DFT results

Formula	Symmetry	System	Method	Remark	ΔH_f [eV per atom]	experiment
BiTiO3	Pm-3m	-	TPSS	doubtful: it includes the strain energy of another functional's geometry	-2.06	-
AgCrZrTe4	P2/m	-	PBE	-	-0.42	-
ordered Sn₁.₅Si₀.₅Pb	P3m1, #156	-	PBEsol	-	0.22	-
AlTlHfP₂	P4̄m2, #115	-	PBE	-	-0.26	-
InHgPt	P3m1, #156	P3m1-type order, 33% pairs of dissimilar atoms	r²SCAN	-	-0.30	-
HfSi₂N₄	P2₁/m, #11	-	PBE	doubtful: it includes the strain energy of another functional's geometry	-1.24	-
AuGaS2	P3m1	-	PBEsol	-	-0.24	-
dyscrasite (Ag₃Sb)	Pmm2, #25	-	rSCAN	doubtful: it includes the strain energy of another functional's geometry	0.11	formation enthalpy 0.841 kJ/mol (298.15 K, solid-state galvanic cell)
Ta2NbP3	Pmc21	-	LDA	doubtful: it includes the strain energy of another functional's geometry	-0.57	-
CdSn₂SeTe₂	P3m1, #156	-	PET-OMat-S (machine-learned potential)	-	-0.34	-
In₅BN₆	Pmm2, #25	-	PBE	-	0.15	-
Sn₂Ag₃Pd₃	Pm, #6	-	PBEsol	-	-0.07	-
Cu₂LiNaO₄	P1̄, #2	-	PBE	-	-1.03	-
bazirite (barium zirconium silicate)	-	-	MACE-MPA-0 (machine-learned potential)	-	-3.19	-
ZnCd₂Se₂Te	Immm, #71	-	PET-OMat-S (machine-learned potential)	-	-0.36	-
Bi₃Tl₂LiSe₆	C2/m, #12	-	PBE	-	-0.51	-